First-principles data

Measurements on Sc2O3 (Ia-3) find a thermal conductivity of 18 W/(m K) (295 K) and a thermal conductivity of 18 W/(m K) (cubic). We ran r2SCAN on cubic Sc2O3 and found that its aa component of the lattice thermal conductivity tensor at 300 K (BTE with r2SCAN force constants) is 14.21 W/(m·K), its κ_ph(300 K) parallel to b from the Peierls–Boltzmann equation at the r²SCAN level is 14.21 W/(m·K), its c-axis lattice thermal conductivity at 300 K from the Boltzmann transport equation with r2SCAN is 14.21 W/(m·K), its phonon mean free path at 50% cumulative lattice thermal conductivity at 300 K (BTE, r2SCAN) is 76.9 nm, its isotropic average of the lattice thermal conductivity tensor at 300 K without isotopic disorder (phonon Boltzmann equation, r2SCAN meta-GGA) is 14.24 W/(m·K) and its 4ph scattering rate Γ_4ph normalised by the total rate for heat-carrying modes at 300 K (BTE with r2SCAN force constants) is 2.2 %.
When KZnSb [P63/mmc] is calculated with r2SCAN, the aa component of the lattice thermal conductivity tensor at 300 K (BTE with r2SCAN force constants) is 3.87 W/(m·K), the κ_ph(300 K) parallel to b from the Peierls–Boltzmann equation at the r²SCAN level is 3.87 W/(m·K), the c-axis lattice thermal conductivity at 300 K from the Boltzmann transport equation with r2SCAN is 0.93 W/(m·K), the phonon mean free path at 50% cumulative lattice thermal conductivity at 300 K (BTE, r2SCAN) is 22.7 nm, the isotropic average of the lattice thermal conductivity tensor at 300 K without isotopic disorder (phonon Boltzmann equation, r2SCAN meta-GGA) is 2.93 W/(m·K) and the 4ph scattering rate Γ_4ph normalised by the total rate for heat-carrying modes at 300 K (BTE with r2SCAN force constants) is 17.0 %.
We ran r2SCAN on Cu2ScSe3 [C2/m] (remark: without scattering by electrons; metallic, and in good metals electrons carry most of the heat; the lattice part leaves out scattering by electrons, so may be too high) and found that its aa component of the lattice thermal conductivity tensor at 300 K (BTE with r2SCAN force constants) is 1.99 W/(m·K), its κ_ph(300 K) parallel to b from the Peierls–Boltzmann equation at the r²SCAN level is 2.43 W/(m·K), its c-axis lattice thermal conductivity at 300 K from the Boltzmann transport equation with r2SCAN is 1.29 W/(m·K), its isotropic average of the lattice thermal conductivity tensor at 300 K without isotopic disorder (phonon Boltzmann equation, r2SCAN meta-GGA) is 1.94 W/(m·K) and its κ_L along the highest-κ direction at 300 K (r2SCAN, BTE) is 2.43 W/(m·K).
When K3MnO3 [P21/c] is calculated with r2SCAN (remark: without scattering by spins), the aa component of the lattice thermal conductivity tensor at 300 K (BTE with r2SCAN force constants) is 1.55 W/(m·K), the κ_ph(300 K) parallel to b from the Peierls–Boltzmann equation at the r²SCAN level is 1.38 W/(m·K), the c-axis lattice thermal conductivity at 300 K from the Boltzmann transport equation with r2SCAN is 1.87 W/(m·K), the isotropic average of the lattice thermal conductivity tensor at 300 K without isotopic disorder (phonon Boltzmann equation, r2SCAN meta-GGA) is 1.63 W/(m·K) and the κ_L along the highest-κ direction at 300 K (r2SCAN, BTE) is 2.14 W/(m·K).
When Tb7RhI12 [R-3] is calculated with r2SCAN, the aa component of the lattice thermal conductivity tensor at 300 K (BTE with r2SCAN force constants) is 0.49 W/(m·K), the κ_ph(300 K) parallel to b from the Peierls–Boltzmann equation at the r²SCAN level is 0.49 W/(m·K), the c-axis lattice thermal conductivity at 300 K from the Boltzmann transport equation with r2SCAN is 0.54 W/(m·K), the phonon mean free path at 50% cumulative lattice thermal conductivity at 300 K (BTE, r2SCAN) is 25.6 nm, the isotropic average of the lattice thermal conductivity tensor at 300 K without isotopic disorder (phonon Boltzmann equation, r2SCAN meta-GGA) is 0.50 W/(m·K) and the 4ph scattering rate Γ_4ph normalised by the total rate for heat-carrying modes at 300 K (BTE with r2SCAN force constants) is 8.0 %.
When AlSiTe [R-3m] is calculated with r²SCAN+D4, the aa component of the lattice thermal conductivity tensor at 300 K (BTE with r2SCAN force constants) is 31.81 W/(m·K), the κ_ph(300 K) parallel to b from the Peierls–Boltzmann equation at the r²SCAN level is 31.81 W/(m·K), the c-axis lattice thermal conductivity at 300 K from the Boltzmann transport equation with r2SCAN is 1.86 W/(m·K), the 4ph scattering rate Γ_4ph normalised by the total rate for heat-carrying modes at 300 K (BTE with r2SCAN force constants) is 7.9 %, the phonon mean free path at 50% cumulative lattice thermal conductivity at 300 K (BTE, r2SCAN) is 107.1 nm and the isotropic average of the lattice thermal conductivity tensor at 300 K without isotopic disorder (phonon Boltzmann equation, r2SCAN meta-GGA) is 24.36 W/(m·K).
We ran r2SCAN on La2SnSe [I41/amd] (remark: without scattering by electrons; metallic, and in good metals electrons carry most of the heat; the lattice part leaves out scattering by electrons, so may be too high) and found that its aa component of the lattice thermal conductivity tensor at 300 K (BTE with r2SCAN force constants) is 10.78 W/(m·K), its κ_ph(300 K) parallel to b from the Peierls–Boltzmann equation at the r²SCAN level is 10.78 W/(m·K), its c-axis lattice thermal conductivity at 300 K from the Boltzmann transport equation with r2SCAN is 8.37 W/(m·K), its isotropic average of the lattice thermal conductivity tensor at 300 K without isotopic disorder (phonon Boltzmann equation, r2SCAN meta-GGA) is 10.20 W/(m·K) and its κ_L along the highest-κ direction at 300 K (r2SCAN, BTE) is 10.78 W/(m·K).
When Cu2GaAlSe2S2 [C2] is calculated with r2SCAN, the aa component of the lattice thermal conductivity tensor at 300 K (BTE with r2SCAN force constants) is 6.11 W/(m·K), the κ_ph(300 K) parallel to b from the Peierls–Boltzmann equation at the r²SCAN level is 6.30 W/(m·K), the c-axis lattice thermal conductivity at 300 K from the Boltzmann transport equation with r2SCAN is 6.73 W/(m·K), the phonon mean free path at 50% cumulative lattice thermal conductivity at 300 K (BTE, r2SCAN) is 163.7 nm, the isotropic average of the lattice thermal conductivity tensor at 300 K without isotopic disorder (phonon Boltzmann equation, r2SCAN meta-GGA) is 6.44 W/(m·K) and the 4ph scattering rate Γ_4ph normalised by the total rate for heat-carrying modes at 300 K (BTE with r2SCAN force constants) is 12.8 %.
We ran r²SCAN+rVV10 on Cu2MgSnTe4 [I-42m] and found that its aa component of the lattice thermal conductivity tensor at 300 K (BTE with r2SCAN force constants) is 6.54 W/(m·K), its κ_ph(300 K) parallel to b from the Peierls–Boltzmann equation at the r²SCAN level is 6.54 W/(m·K), its c-axis lattice thermal conductivity at 300 K from the Boltzmann transport equation with r2SCAN is 5.23 W/(m·K), its phonon mean free path at 50% cumulative lattice thermal conductivity at 300 K (BTE, r2SCAN) is 113.7 nm, its isotropic average of the lattice thermal conductivity tensor at 300 K without isotopic disorder (phonon Boltzmann equation, r2SCAN meta-GGA) is 6.20 W/(m·K) and its 4ph scattering rate Γ_4ph normalised by the total rate for heat-carrying modes at 300 K (BTE with r2SCAN force constants) is 18.1 %.
We ran r2SCAN on InAlSb2 [I-42d] and found that its aa component of the lattice thermal conductivity tensor at 300 K (BTE with r2SCAN force constants) is 15.91 W/(m·K), its κ_ph(300 K) parallel to b from the Peierls–Boltzmann equation at the r²SCAN level is 15.91 W/(m·K), its c-axis lattice thermal conductivity at 300 K from the Boltzmann transport equation with r2SCAN is 14.31 W/(m·K), its phonon mean free path at 50% cumulative lattice thermal conductivity at 300 K (BTE, r2SCAN) is 643.5 nm, its isotropic average of the lattice thermal conductivity tensor at 300 K without isotopic disorder (phonon Boltzmann equation, r2SCAN meta-GGA) is 15.47 W/(m·K) and its 4ph scattering rate Γ_4ph normalised by the total rate for heat-carrying modes at 300 K (BTE with r2SCAN force constants) is 13.3 %.
We ran r²SCAN+rVV10 on CsSmCdSe3 [Cmcm] and found that its aa component of the lattice thermal conductivity tensor at 300 K (BTE with r2SCAN force constants) is 1.88 W/(m·K), its κ_ph(300 K) parallel to b from the Peierls–Boltzmann equation at the r²SCAN level is 0.57 W/(m·K), its c-axis lattice thermal conductivity at 300 K from the Boltzmann transport equation with r2SCAN is 1.22 W/(m·K), its phonon mean free path at 50% cumulative lattice thermal conductivity at 300 K (BTE, r2SCAN) is 11.8 nm, its isotropic average of the lattice thermal conductivity tensor at 300 K without isotopic disorder (phonon Boltzmann equation, r2SCAN meta-GGA) is 1.24 W/(m·K) and its 4ph scattering rate Γ_4ph normalised by the total rate for heat-carrying modes at 300 K (BTE with r2SCAN force constants) is 16.0 %.
When SrO3 [Aea2] is calculated with r2SCAN, the aa component of the lattice thermal conductivity tensor at 300 K (BTE with r2SCAN force constants) is 2.54 W/(m·K), the κ_ph(300 K) parallel to b from the Peierls–Boltzmann equation at the r²SCAN level is 2.60 W/(m·K), the c-axis lattice thermal conductivity at 300 K from the Boltzmann transport equation with r2SCAN is 2.26 W/(m·K), the phonon mean free path at 50% cumulative lattice thermal conductivity at 300 K (BTE, r2SCAN) is 9.0 nm, the isotropic average of the lattice thermal conductivity tensor at 300 K without isotopic disorder (phonon Boltzmann equation, r2SCAN meta-GGA) is 2.47 W/(m·K) and the 4ph scattering rate Γ_4ph normalised by the total rate for heat-carrying modes at 300 K (BTE with r2SCAN force constants) is 32.4 %.
When BiInTe [Pnma] is calculated with r2SCAN, the aa component of the lattice thermal conductivity tensor at 300 K (BTE with r2SCAN force constants) is 1.64 W/(m·K), the κ_ph(300 K) parallel to b from the Peierls–Boltzmann equation at the r²SCAN level is 4.40 W/(m·K), the c-axis lattice thermal conductivity at 300 K from the Boltzmann transport equation with r2SCAN is 0.93 W/(m·K), the phonon mean free path at 50% cumulative lattice thermal conductivity at 300 K (BTE, r2SCAN) is 40.3 nm, the isotropic average of the lattice thermal conductivity tensor at 300 K without isotopic disorder (phonon Boltzmann equation, r2SCAN meta-GGA) is 2.34 W/(m·K) and the 4ph scattering rate Γ_4ph normalised by the total rate for heat-carrying modes at 300 K (BTE with r2SCAN force constants) is 11.1 %.
When Ba3Co(CN)3 [P63/m] is calculated with r2SCAN, the aa component of the lattice thermal conductivity tensor at 300 K (BTE with r2SCAN force constants) is 2.08 W/(m·K), the κ_ph(300 K) parallel to b from the Peierls–Boltzmann equation at the r²SCAN level is 2.08 W/(m·K), the c-axis lattice thermal conductivity at 300 K from the Boltzmann transport equation with r2SCAN is 4.18 W/(m·K), the phonon mean free path at 50% cumulative lattice thermal conductivity at 300 K (BTE, r2SCAN) is 43.7 nm, the isotropic average of the lattice thermal conductivity tensor at 300 K without isotopic disorder (phonon Boltzmann equation, r2SCAN meta-GGA) is 2.79 W/(m·K) and the 4ph scattering rate Γ_4ph normalised by the total rate for heat-carrying modes at 300 K (BTE with r2SCAN force constants) is 16.0 %.
When stannite Cu2ZnSiTe4 [I-42m] is calculated with r²SCAN+rVV10, the aa component of the lattice thermal conductivity tensor at 300 K (BTE with r2SCAN force constants) is 9.93 W/(m·K), the κ_ph(300 K) parallel to b from the Peierls–Boltzmann equation at the r²SCAN level is 9.93 W/(m·K), the c-axis lattice thermal conductivity at 300 K from the Boltzmann transport equation with r2SCAN is 8.02 W/(m·K), the phonon mean free path at 50% cumulative lattice thermal conductivity at 300 K (BTE, r2SCAN) is 150.0 nm, the isotropic average of the lattice thermal conductivity tensor at 300 K without isotopic disorder (phonon Boltzmann equation, r2SCAN meta-GGA) is 9.53 W/(m·K) and the 4ph scattering rate Γ_4ph normalised by the total rate for heat-carrying modes at 300 K (BTE with r2SCAN force constants) is 17.0 %.
When AcAs [Fm-3m] is calculated with r2SCAN, the aa component of the lattice thermal conductivity tensor at 300 K (BTE with r2SCAN force constants) is 10.16 W/(m·K), the κ_ph(300 K) parallel to b from the Peierls–Boltzmann equation at the r²SCAN level is 10.16 W/(m·K), the c-axis lattice thermal conductivity at 300 K from the Boltzmann transport equation with r2SCAN is 10.16 W/(m·K), the phonon mean free path at 50% cumulative lattice thermal conductivity at 300 K (BTE, r2SCAN) is 49.2 nm, the isotropic average of the lattice thermal conductivity tensor at 300 K without isotopic disorder (phonon Boltzmann equation, r2SCAN meta-GGA) is 10.16 W/(m·K) and the 4ph scattering rate Γ_4ph normalised by the total rate for heat-carrying modes at 300 K (BTE with r2SCAN force constants) is 11.4 %.
When Mg2SnSiP4 [I-4] is calculated with r2SCAN, the aa component of the lattice thermal conductivity tensor at 300 K (BTE with r2SCAN force constants) is 17.06 W/(m·K), the κ_ph(300 K) parallel to b from the Peierls–Boltzmann equation at the r²SCAN level is 17.06 W/(m·K), the c-axis lattice thermal conductivity at 300 K from the Boltzmann transport equation with r2SCAN is 16.59 W/(m·K), the phonon mean free path at 50% cumulative lattice thermal conductivity at 300 K (BTE, r2SCAN) is 224.8 nm, the isotropic average of the lattice thermal conductivity tensor at 300 K without isotopic disorder (phonon Boltzmann equation, r2SCAN meta-GGA) is 17.73 W/(m·K) and the 4ph scattering rate Γ_4ph normalised by the total rate for heat-carrying modes at 300 K (BTE with r2SCAN force constants) is 5.8 %.
We ran r2SCAN on Y2AgTe [Cmcm] (remark: without scattering by electrons; metallic, and in good metals electrons carry most of the heat; the lattice part leaves out scattering by electrons, so may be too high) and found that its aa component of the lattice thermal conductivity tensor at 300 K (BTE with r2SCAN force constants) is 4.44 W/(m·K), its κ_ph(300 K) parallel to b from the Peierls–Boltzmann equation at the r²SCAN level is 1.67 W/(m·K), its c-axis lattice thermal conductivity at 300 K from the Boltzmann transport equation with r2SCAN is 5.11 W/(m·K), its isotropic average of the lattice thermal conductivity tensor at 300 K without isotopic disorder (phonon Boltzmann equation, r2SCAN meta-GGA) is 3.77 W/(m·K) and its κ_L along the highest-κ direction at 300 K (r2SCAN, BTE) is 5.11 W/(m·K).
We ran r2SCAN on alpha-quartz-type GaAsO4 and found that its aa component of the lattice thermal conductivity tensor at 300 K (BTE with r2SCAN force constants) is 3.30 W/(m·K), its κ_ph(300 K) parallel to b from the Peierls–Boltzmann equation at the r²SCAN level is 3.30 W/(m·K), its c-axis lattice thermal conductivity at 300 K from the Boltzmann transport equation with r2SCAN is 5.79 W/(m·K), its phonon mean free path at 50% cumulative lattice thermal conductivity at 300 K (BTE, r2SCAN) is 33.4 nm, its isotropic average of the lattice thermal conductivity tensor at 300 K without isotopic disorder (phonon Boltzmann equation, r2SCAN meta-GGA) is 4.14 W/(m·K) and its 4ph scattering rate Γ_4ph normalised by the total rate for heat-carrying modes at 300 K (BTE with r2SCAN force constants) is 28.0 %.
Measurements on La2Zr2O7 (Fd-3m) find a thermal conductivity of 1.56 W/(m K) (pyrochlore) and a thermal conductivity of 2.14 W/(m K) (polycrystal, 95.5% dense, 295 K, laser flash). When La2Zr2O7 pyrochlore is calculated with r2SCAN, the aa component of the lattice thermal conductivity tensor at 300 K (BTE with r2SCAN force constants) is 2.34 W/(m·K), the κ_ph(300 K) parallel to b from the Peierls–Boltzmann equation at the r²SCAN level is 2.34 W/(m·K), the c-axis lattice thermal conductivity at 300 K from the Boltzmann transport equation with r2SCAN is 2.34 W/(m·K), the phonon mean free path at 50% cumulative lattice thermal conductivity at 300 K (BTE, r2SCAN) is 18.7 nm, the isotropic average of the lattice thermal conductivity tensor at 300 K without isotopic disorder (phonon Boltzmann equation, r2SCAN meta-GGA) is 2.35 W/(m·K) and the 4ph scattering rate Γ_4ph normalised by the total rate for heat-carrying modes at 300 K (BTE with r2SCAN force constants) is 15.0 %.
When Ba6ThO8 [Fm-3m] is calculated with r2SCAN, the aa component of the lattice thermal conductivity tensor at 300 K (BTE with r2SCAN force constants) is 1.58 W/(m·K), the κ_ph(300 K) parallel to b from the Peierls–Boltzmann equation at the r²SCAN level is 1.58 W/(m·K), the c-axis lattice thermal conductivity at 300 K from the Boltzmann transport equation with r2SCAN is 1.58 W/(m·K), the phonon mean free path at 50% cumulative lattice thermal conductivity at 300 K (BTE, r2SCAN) is 5.1 nm, the isotropic average of the lattice thermal conductivity tensor at 300 K without isotopic disorder (phonon Boltzmann equation, r2SCAN meta-GGA) is 1.58 W/(m·K) and the 4ph scattering rate Γ_4ph normalised by the total rate for heat-carrying modes at 300 K (BTE with r2SCAN force constants) is 15.1 %.
We ran r2SCAN on YAlSe3 [Pm] and found that its aa component of the lattice thermal conductivity tensor at 300 K (BTE with r2SCAN force constants) is 0.80 W/(m·K), its κ_ph(300 K) parallel to b from the Peierls–Boltzmann equation at the r²SCAN level is 3.02 W/(m·K), its c-axis lattice thermal conductivity at 300 K from the Boltzmann transport equation with r2SCAN is 0.96 W/(m·K), its phonon mean free path at 50% cumulative lattice thermal conductivity at 300 K (BTE, r2SCAN) is 9.7 nm, its isotropic average of the lattice thermal conductivity tensor at 300 K without isotopic disorder (phonon Boltzmann equation, r2SCAN meta-GGA) is 1.66 W/(m·K) and its 4ph scattering rate Γ_4ph normalised by the total rate for heat-carrying modes at 300 K (BTE with r2SCAN force constants) is 20.0 %.
We ran r²SCAN+rVV10 on ZnBeSe2 [I-42d] and found that its aa component of the lattice thermal conductivity tensor at 300 K (BTE with r2SCAN force constants) is 18.70 W/(m·K), its κ_ph(300 K) parallel to b from the Peierls–Boltzmann equation at the r²SCAN level is 18.70 W/(m·K), its c-axis lattice thermal conductivity at 300 K from the Boltzmann transport equation with r2SCAN is 18.14 W/(m·K), its phonon mean free path at 50% cumulative lattice thermal conductivity at 300 K (BTE, r2SCAN) is 175.1 nm, its isotropic average of the lattice thermal conductivity tensor at 300 K without isotopic disorder (phonon Boltzmann equation, r2SCAN meta-GGA) is 19.91 W/(m·K) and its 4ph scattering rate Γ_4ph normalised by the total rate for heat-carrying modes at 300 K (BTE with r2SCAN force constants) is 8.6 %.
When CaMgO2 [Pmmn] is calculated with r2SCAN, the aa component of the lattice thermal conductivity tensor at 300 K (BTE with r2SCAN force constants) is 7.73 W/(m·K), the κ_ph(300 K) parallel to b from the Peierls–Boltzmann equation at the r²SCAN level is 5.67 W/(m·K), the c-axis lattice thermal conductivity at 300 K from the Boltzmann transport equation with r2SCAN is 5.44 W/(m·K), the phonon mean free path at 50% cumulative lattice thermal conductivity at 300 K (BTE, r2SCAN) is 10.4 nm, the isotropic average of the lattice thermal conductivity tensor at 300 K without isotopic disorder (phonon Boltzmann equation, r2SCAN meta-GGA) is 6.37 W/(m·K) and the 4ph scattering rate Γ_4ph normalised by the total rate for heat-carrying modes at 300 K (BTE with r2SCAN force constants) is 20.9 %.
When chalcopyrite LiInTe2 [I-42d] is calculated with r²SCAN+rVV10, the aa component of the lattice thermal conductivity tensor at 300 K (BTE with r2SCAN force constants) is 3.96 W/(m·K), the κ_ph(300 K) parallel to b from the Peierls–Boltzmann equation at the r²SCAN level is 3.96 W/(m·K), the c-axis lattice thermal conductivity at 300 K from the Boltzmann transport equation with r2SCAN is 5.25 W/(m·K), the phonon mean free path at 50% cumulative lattice thermal conductivity at 300 K (BTE, r2SCAN) is 110.3 nm, the isotropic average of the lattice thermal conductivity tensor at 300 K without isotopic disorder (phonon Boltzmann equation, r2SCAN meta-GGA) is 4.46 W/(m·K) and the 4ph scattering rate Γ_4ph normalised by the total rate for heat-carrying modes at 300 K (BTE with r2SCAN force constants) is 24.0 %.
We ran r²SCAN+rVV10 on HgZn2Te3 [Cc] and found that its aa component of the lattice thermal conductivity tensor at 300 K (BTE with r2SCAN force constants) is 1.77 W/(m·K), its κ_ph(300 K) parallel to b from the Peierls–Boltzmann equation at the r²SCAN level is 1.46 W/(m·K), its c-axis lattice thermal conductivity at 300 K from the Boltzmann transport equation with r2SCAN is 1.80 W/(m·K), its phonon mean free path at 50% cumulative lattice thermal conductivity at 300 K (BTE, r2SCAN) is 97.2 nm, its isotropic average of the lattice thermal conductivity tensor at 300 K without isotopic disorder (phonon Boltzmann equation, r2SCAN meta-GGA) is 1.70 W/(m·K) and its 4ph scattering rate Γ_4ph normalised by the total rate for heat-carrying modes at 300 K (BTE with r2SCAN force constants) is 25.1 %.
When Cu2HgSiTe3S [Cm] is calculated with r2SCAN, the aa component of the lattice thermal conductivity tensor at 300 K (BTE with r2SCAN force constants) is 1.19 W/(m·K), the κ_ph(300 K) parallel to b from the Peierls–Boltzmann equation at the r²SCAN level is 1.19 W/(m·K), the c-axis lattice thermal conductivity at 300 K from the Boltzmann transport equation with r2SCAN is 1.10 W/(m·K), the phonon mean free path at 50% cumulative lattice thermal conductivity at 300 K (BTE, r2SCAN) is 22.4 nm, the isotropic average of the lattice thermal conductivity tensor at 300 K without isotopic disorder (phonon Boltzmann equation, r2SCAN meta-GGA) is 1.13 W/(m·K) and the 4ph scattering rate Γ_4ph normalised by the total rate for heat-carrying modes at 300 K (BTE with r2SCAN force constants) is 22.5 %.
We ran r2SCAN on LiCuO [I4/mmm] and found that its aa component of the lattice thermal conductivity tensor at 300 K (BTE with r2SCAN force constants) is 8.23 W/(m·K), its κ_ph(300 K) parallel to b from the Peierls–Boltzmann equation at the r²SCAN level is 8.23 W/(m·K), its c-axis lattice thermal conductivity at 300 K from the Boltzmann transport equation with r2SCAN is 6.67 W/(m·K), its phonon mean free path at 50% cumulative lattice thermal conductivity at 300 K (BTE, r2SCAN) is 49.9 nm, its isotropic average of the lattice thermal conductivity tensor at 300 K without isotopic disorder (phonon Boltzmann equation, r2SCAN meta-GGA) is 7.82 W/(m·K) and its 4ph scattering rate Γ_4ph normalised by the total rate for heat-carrying modes at 300 K (BTE with r2SCAN force constants) is 14.3 %.
When Mg3IrO6 [R-3] is calculated with r2SCAN (remark: without scattering by spins), the aa component of the lattice thermal conductivity tensor at 300 K (BTE with r2SCAN force constants) is 5.58 W/(m·K), the κ_ph(300 K) parallel to b from the Peierls–Boltzmann equation at the r²SCAN level is 5.58 W/(m·K), the c-axis lattice thermal conductivity at 300 K from the Boltzmann transport equation with r2SCAN is 5.12 W/(m·K), the isotropic average of the lattice thermal conductivity tensor at 300 K without isotopic disorder (phonon Boltzmann equation, r2SCAN meta-GGA) is 5.44 W/(m·K) and the κ_L along the highest-κ direction at 300 K (r2SCAN, BTE) is 5.58 W/(m·K).
When AgCd2AlTe4 [I-42m] is calculated with r²SCAN+rVV10, the aa component of the lattice thermal conductivity tensor at 300 K (BTE with r2SCAN force constants) is 2.11 W/(m·K), the κ_ph(300 K) parallel to b from the Peierls–Boltzmann equation at the r²SCAN level is 2.11 W/(m·K), the c-axis lattice thermal conductivity at 300 K from the Boltzmann transport equation with r2SCAN is 2.11 W/(m·K), the phonon mean free path at 50% cumulative lattice thermal conductivity at 300 K (BTE, r2SCAN) is 96.8 nm, the isotropic average of the lattice thermal conductivity tensor at 300 K without isotopic disorder (phonon Boltzmann equation, r2SCAN meta-GGA) is 2.12 W/(m·K) and the 4ph scattering rate Γ_4ph normalised by the total rate for heat-carrying modes at 300 K (BTE with r2SCAN force constants) is 27.5 %.
We ran r2SCAN on ThGeO4 [I41/a] and found that its aa component of the lattice thermal conductivity tensor at 300 K (BTE with r2SCAN force constants) is 9.22 W/(m·K), its κ_ph(300 K) parallel to b from the Peierls–Boltzmann equation at the r²SCAN level is 9.22 W/(m·K), its c-axis lattice thermal conductivity at 300 K from the Boltzmann transport equation with r2SCAN is 7.54 W/(m·K), its phonon mean free path at 50% cumulative lattice thermal conductivity at 300 K (BTE, r2SCAN) is 63.8 nm, its isotropic average of the lattice thermal conductivity tensor at 300 K without isotopic disorder (phonon Boltzmann equation, r2SCAN meta-GGA) is 8.69 W/(m·K) and its 4ph scattering rate Γ_4ph normalised by the total rate for heat-carrying modes at 300 K (BTE with r2SCAN force constants) is 2.7 %.
We ran r2SCAN on B2CS [I-42d] and found that its aa component of the lattice thermal conductivity tensor at 300 K (BTE with r2SCAN force constants) is 131.54 W/(m·K), its κ_ph(300 K) parallel to b from the Peierls–Boltzmann equation at the r²SCAN level is 131.54 W/(m·K), its c-axis lattice thermal conductivity at 300 K from the Boltzmann transport equation with r2SCAN is 146.91 W/(m·K), its phonon mean free path at 50% cumulative lattice thermal conductivity at 300 K (BTE, r2SCAN) is 161.0 nm, its isotropic average of the lattice thermal conductivity tensor at 300 K without isotopic disorder (phonon Boltzmann equation, r2SCAN meta-GGA) is 156.36 W/(m·K) and its 4ph scattering rate Γ_4ph normalised by the total rate for heat-carrying modes at 300 K (BTE with r2SCAN force constants) is 1.2 %.